Computed values

Experiment gives unstrained Ga2O3 (β, C2/m) a thermal conductivity of 21 W/(m K). beta-Ga2O3 [C2/m, No. 12] (uniaxially strained by +1% along [010]) was studied in DFT (r2SCAN), where its lowest Γ-point phonon frequency excluding acoustic modes (imaginary reported as negative) equals 110.7 cm^-1, its direction-averaged lattice contribution to the thermal conductivity at room temperature equals 16.33 W/m-K and its isotropic average of the lattice thermal conductivity tensor at room temperature in the absence of isotopic disorder equals 16.48 W/m-K.
Within MACE-MPA-0 (machine-learned potential), MoRuAu [Fmm2, No. 42] is found to have a highest phonon frequency at q = 0 for the cell used in the calculation of 177.3 cm^-1.
Within vdW-DF3-opt1, TlInTe2 [I-4m2, No. 119] is found to have an enthalpy of formation of -0.28 eV per atom.
As measured, LiBC (hexagonal, alternating B-C layers, P63/mmc) has a highest zone-centre phonon of 1167 cm⁻¹ (single crystal, polarized Raman backscattering). Within DFT (r2SCAN), LiBC [P-6m2] (remark: without LO-TO splitting) is found to have a highest phonon wavenumber at q = 0 (without LO–TO splitting) of 1187 cm^-1.
Within MS1, L12 VRh3 (uniaxially strained by +1.2% along [001]) is found to have a mean density of states in a window of roughly ±0.2 eV centred on EF of 0.488 states/eV per atom, a mean magnitude of the group velocity on the Fermi surface of 5.238 10⁵ m/s, a strain energy Es of 2.179 meV/atom and an applied uniaxial stress (σ > 0 for tension) of 4.359 GPa.
Within SevenNet-l3i5+D3(BJ) (machine-learned potential), Ba2CaB2Se5S [P1, No. 1] is found to have a V/N of 26.4 Å³/atom.
Within DFT-LDA, Ba2CuO2Se [P4/mmm, No. 123] (remark: doubtful) is found to have a mean density of states in a window of roughly ±0.4 eV centred on EF of 0.418 states/eV per atom.
Zr2Ta2Au [I4/mmm] was studied in DFT (r2SCAN), where its c-axis resistivity scaling figure of merit (ρ0λ) equals 13.54 10⁻¹⁶ Ω m².
RbGaIn2Cl6 [R3, No. 146] (in the RbScIn2Cl6 lattice) was studied in DD-r²SCANH, where its computed smallest valence-to-conduction band gap at the same k-point equals 5.179 eV.
Cu2Ga3 [P-3m1, No. 164] (uniaxially strained by +1.5% along [0001]) was studied in DFT (r2SCAN), where its lowest Γ-point phonon frequency excluding acoustic modes (imaginary reported as negative) equals 85.97 cm^-1.
Sc2CS [R3m, No. 160] (-1% (0001) biaxial strain) was studied in mBJ, where its computed smallest valence-to-conduction band gap at the same k-point equals 1.173 eV.
CaAuB [P-6m2, No. 187] (in the CaIrB lattice) was studied in DFT (PBEsol), where its mean density of states in a window of roughly ±0.2 eV centred on EF equals 0.578 states/eV per atom, its free-carrier plasma energy averaged over all directions equals 6.866 eV, its in-plane Drude plasma frequency equals 8.262 eV, its Drude ħω_p (c-axis component) equals 2.214 eV, its (ρλ)_avg over directions equals 8.863 10⁻¹⁶ Ω m² and its (ρλ)_ab equals 6.306 10⁻¹⁶ Ω m².
Within DFT (PBEsol), NdNi4In [F-43m] is found to have a total magnetic moment per atom of 0.47 μB per atom.
WRuNi2 [I-4m2] was studied in DFT-LDA, where its mean density of states in a window of roughly ±0.2 eV centred on EF equals 0.865 states/eV per atom and its mean magnitude of the group velocity on the Fermi surface equals 2.870 10⁵ m/s.
Zn3S2Te [Imm2, No. 44] was studied in DFT (PBEsol) (remark: without LO-TO splitting), where its highest phonon wavenumber at q = 0 (without LO–TO splitting) equals 316 cm^-1.
CsLi2F3 [I4/mmm, No. 139] was studied in hybrid DFT (HSE06), where its enthalpy of formation equals -2.88 eV per atom.
TiHf3 [P4/mmm, No. 123] was studied in hybrid DFT (HSE06), where its mean density of states in a window of roughly ±0.2 eV centred on EF equals 1.222 states/eV per atom and its mean magnitude of the group velocity on the Fermi surface equals 3.162 10⁵ m/s.
Within r²SCAN+D3(BJ), Pt3STe4Se [R3, No. 146] is found to have a mean density of states in a window of roughly ±0.4 eV centred on EF of 0.317 states/eV per atom, a highest phonon frequency at q = 0 for the cell used in the calculation of 250.7 cm^-1 and an alloy formation enthalpy from the R3 parent compounds Pt3SSe5 and Pt3STe5 of 8.303 meV/atom.
Ti2Zr2BiSb [Cmcm, No. 63] was studied in HSEsol, where its mean density of states in a window of roughly ±0.4 eV centred on EF equals 0.638 states/eV per atom.
Experiment gives unstrained ZnTe (cubic, F-43m) a band gap of 2.2 eV (298 K). Within DD-r²SCANH, ZnTe [P6_422, No. 181] (-1.2% (11-20) biaxial strain) is found to have a computed smallest valence-to-conduction band gap at the same k-point of 1.367 eV.
Sc2RhAu [P4/mmm] was studied in r²SCAN-L, where its mean density of states in a window of roughly ±0.2 eV centred on EF equals 0.707 states/eV per atom and its mean magnitude of the group velocity on the Fermi surface equals 4.719 10⁵ m/s.
Measurements on Sb (R-3m) find a highest zone-centre phonon of 150.8 cm⁻¹ (single crystal, 290 K, femtosecond pump-probe reflectivity). Within DFT (PBEsol), rhombohedral Sb [R-3m] (remark: without LO-TO splitting) is found to have a highest phonon wavenumber at q = 0 (without LO–TO splitting) of 140 cm^-1.
Pb2CdSnTe4 [R-3m, No. 166] was studied in DFT (PBEsol) (remark: doubtful: the gap is so narrow that the bands may be crossed or inverted), where its computed smallest valence-to-conduction band gap at the same k-point equals 0.437 eV.
Ti4Co3Cu [Pmmm] was studied in EAM (force field), where its V/N equals 14.3 Å³/atom.
PdTe2 [P-3m1] (-2.25% uniaxial strain along [0001], other dimensions held) was studied in DFT (r2SCAN), where its mean density of states in a window of roughly ±0.2 eV centred on EF equals 0.470 states/eV per atom, its mean magnitude of the group velocity on the Fermi surface equals 6.666 10⁵ m/s, its strain energy Es equals 2.353 meV/atom and its applied uniaxial stress (σ > 0 for tension) equals -1.384 GPa.
ZnHg2SeTe2 [P3m1, No. 156] was studied in DFT (PBEsol), where its single-crystal elastic constant C44 equals 14.74 GPa, its Poisson's ratio from the Hill-averaged bulk and shear moduli equals 0.344, its aggregate compressional wave velocity VP equals 3.073 km/s, its polycrystalline transverse sound velocity equals 1.500 km/s and its Debye temperature ΘD from the average sound velocity equals 160.8 K.
WCo3Si4 [R3, No. 146] was studied in hybrid DFT (HSE06), where its mean density of states in a window of roughly ±0.2 eV centred on EF equals 0.270 states/eV per atom, its Hill-averaged shear modulus GH equals 109.0 GPa, its Hill-averaged Young's modulus equals 280.3 GPa, its single-crystal elastic constant C11 equals 362.1 GPa, its single-crystal elastic constant C12 equals 128.5 GPa and its single-crystal elastic constant C13 equals 144.3 GPa.
Ca3VO4 [P2/c, No. 13] was studied in TM, where its total magnetic moment per atom equals 0.00 μB per atom.
MoMnFeAl [P4mm, No. 99] (+1.2% (100) biaxial strain) was studied in LAK, where its computed energy band gap equals 0.00 eV.
As measured, unstrained BN (hexagonal, AA' stacking, P63/mmc) has a highest zone-centre phonon of 1367 cm⁻¹ (infrared spectroscopy). BN [P-6m2, No. 187] (uniaxially strained by +1.5% along [0001], zero transverse strain) was studied in r²SCAN+rVV10 (remark: without LO-TO splitting), where its highest phonon wavenumber at q = 0 (without LO–TO splitting) equals 1375 cm^-1.
Within revTPSS, TiMoN [P31m, No. 157] is found to have a mean density of states in a window of roughly ±0.2 eV centred on EF of 0.466 states/eV per atom.
Within DFT (r2SCAN), Pt2CuGa [P4/mmm, No. 123] is found to have an a of 3.965 Å, a c-axis length of 3.551 Å, a mass density of 15.57 g/cm3 and a mean NN distance of 2.661 Å.